Ti3SiC2 MAX phase by LDA => B0 207 GPa; vs lab value: bulk modulus 187 GPa (polycrystal)
rock-salt AgBr by GGA-PBEsol => B0 52 GPa; vs lab value: bulk modulus 43.81 GPa (195 K)
orthorhombic LaGaO3 (Pnma) by vdW-DF3-opt2 => B0 161 GPa; vs lab value: bulk modulus 172 GPa (isothermal equation of state from diffraction to 2.2 GPa)
CaZn2 (Imma, orthorhombic) by PBE+D3 => B0 51 GPa